Q: What does r2SCAN give for the Hf-Ti-Ga compound Hf₃Ti₂Ga₃ (#193) ((0001)-plane biaxial strain: -1.2%)?
A: The lattice parameter along the a axis is 7.728 angstrom, the c is 5.474 angstrom, the mass per unit volume is 9.858 g/cm^3, the average distance from each atom to its closest neighbor is 2.704 angstrom, the smallest first-neighbour distance of titanium is 2.730 angstrom and the longest Ti bond length in the first coordination shell is 2.737 angstrom.

Task: estimate the PBE result for the hafnium titanium vanadium nitride HfTi₄V₂N₇ (#160).
Answer: lattice parameter along the a axis 3.015 angstrom, c 51.49 angstrom, mass per unit volume 7.002 g/cm^3 and average distance from each atom to its closest neighbor 2.114 angstrom

Q: What does PBE give for the scandium lutetium oxide ScLuO₃ (#156) ((0001)-plane biaxial strain: +2.4%)?
A: The lattice parameter along the a axis is 3.568 angstrom, the c is 5.560 angstrom, the mass per unit volume is 7.258 g/cm^3, the average distance from each atom to its closest neighbor is 2.173 angstrom, the smallest first-neighbour distance of scandium is 2.081 angstrom and the longest Sc bond length in the first coordination shell is 2.101 angstrom.

Q: What does PBE give for RhCo3 (P-6m2)?
A: The lattice parameter along the a axis is 2.591 angstrom, the c is 8.197 angstrom, the mass per unit volume is 9.743 g/cm^3 and the average distance from each atom to its closest neighbor is 2.498 angstrom.

Task: estimate the PBEsol result for the platinum nickel silicide PtNiSi (#194) (external pressure of 5 GPa).
Answer: lattice parameter along the a axis 3.957 angstrom, c 5.375 angstrom, mass per unit volume 12.84 g/cm^3, average distance from each atom to its closest neighbor 2.407 angstrom, smallest first-neighbour distance of nickel 2.285 angstrom and longest Ni bond length in the first coordination shell 2.285 angstrom

Task: estimate the PBE result for rhombohedral elemental antimony (#166).
Answer: lattice parameter along the a axis 4.378 angstrom, mass per unit volume 6.333 g/cm^3 and average distance from each atom to its closest neighbor 2.951 angstrom
In experiments on it, a = 4.31, c = 11.25 Å (rhombohedral) and the density is 6.68 g/cm³ (α).

Task: estimate the PBEsol result for AgCuSe (silver copper selenide) (#63).
Answer: lattice parameter along the a axis 4.044 angstrom, cell length b 7.264 angstrom, c 7.859 angstrom, mass per unit volume 7.205 g/cm^3, average distance from each atom to its closest neighbor 2.427 angstrom and smallest first-neighbour distance of copper 2.373 angstrom
Measurements on AgCuSe (eucairite, orthorhombic) find a density of 7.887 g/cm³ (298 K, X-ray density).

Q: What does PBEsol give for the indium gallium aluminum nitride InGa₃Al₂N₆ (#156)?
A: The lattice parameter along the a axis is 3.210 angstrom, the c is 15.74 angstrom, the mass per unit volume is 5.461 g/cm^3, the average distance from each atom to its closest neighbor is 1.937 angstrom, the smallest first-neighbour distance of indium is 2.068 angstrom and the longest In bond length in the first coordination shell is 2.173 angstrom.

Task: estimate the PBEsol result for the W-Mo compound WMo₂ (#69) (under uniaxial strain of -2% in the [001] direction).
Answer: lattice parameter along the a axis 3.153 angstrom, cell length b 4.477 angstrom, c 13.07 angstrom, mass per unit volume 13.53 g/cm^3, average distance from each atom to its closest neighbor 2.685 angstrom and smallest first-neighbour distance of tungsten 2.692 angstrom

Q: What does PBE+D3(BJ) give for GaAl₂BN₄ (#38)?
A: The lattice parameter along the a axis is 2.982 angstrom, the cell length b is 13.47 angstrom, the c is 10.55 angstrom, the mass per unit volume is 2.988 g/cm^3 and the average distance from each atom to its closest neighbor is 1.676 angstrom.

Q: What does PBEsol give for the Ta-W-Mo compound Ta₂W₂Mo (#42) (under uniaxial strain of -0.8% in the [001] direction)?
A: The lattice parameter along the a axis is 3.184 angstrom, the cell length b is 4.575 angstrom, the c is 22.35 angstrom, the mass per unit volume is 16.84 g/cm^3, the average distance from each atom to its closest neighbor is 2.711 angstrom and the smallest first-neighbour distance of tantalum is 2.739 angstrom.

Q: What does PBEsol give for In4As3Sb (Amm2) (-1.5% biaxial strain in the (001) plane)?
A: The lattice parameter along the a axis is 4.318 angstrom, the cell length b is 8.645 angstrom, the c is 12.60 angstrom, the mass per unit volume is 5.687 g/cm^3, the average distance from each atom to its closest neighbor is 2.649 angstrom and the smallest first-neighbour distance of arsenic is 2.616 angstrom.

Task: estimate the PBEsol result for the titanium niobium vanadium oxide Ti₂NbVO₈ (#8) ((001)-plane biaxial strain: -1%).
Answer: lattice parameter along the a axis 12.21 angstrom, cell length b 3.740 angstrom, c 6.612 angstrom, mass per unit volume 4.224 g/cm^3, average distance from each atom to its closest neighbor 1.853 angstrom and smallest first-neighbour distance of titanium 1.828 angstrom

Task: estimate the PBEsol result for the copper silver fluoride Cu₂AgF₃ (#164).
Answer: lattice parameter along the a axis 2.924 angstrom, c 9.643 angstrom, mass per unit volume 6.791 g/cm^3 and average distance from each atom to its closest neighbor 2.221 angstrom

Q: What does PBE give for SnP (tin monophosphide) (#107)?
A: The lattice parameter along the a axis is 3.868 angstrom, the c is 6.077 angstrom, the mass per unit volume is 5.468 g/cm^3, the average distance from each atom to its closest neighbor is 2.637 angstrom, the smallest first-neighbour distance of phosphorus is 2.637 angstrom and the longest P bond length in the first coordination shell is 2.764 angstrom.
In experiments on it, a = 3.831, c = 5.963 Å (GeP type, tetragonal, high-pressure phase quenched to ambient, powder X-ray diffraction) and the density is 5.68 g/cm³ (GeP type, tetragonal, high-pressure phase quenched to ambient, powder X-ray diffraction).

Q: What does LDA give for Pt (platinum) (#225)?
A: The lattice parameter along the a axis is 3.902 angstrom, the mass per unit volume is 21.81 g/cm^3, the average distance from each atom to its closest neighbor is 2.759 angstrom, the smallest first-neighbour distance of platinum is 2.759 angstrom and the longest Pt bond length in the first coordination shell is 2.759 angstrom.
In experiments on it, a = 3.92 Å (fcc) and the density is 21.4 g/cm³ (at STP).